* L10 iron platinum: WC net magnetization 1.64 μB/atom; vs experiment: net moment = 1.7 μB/atom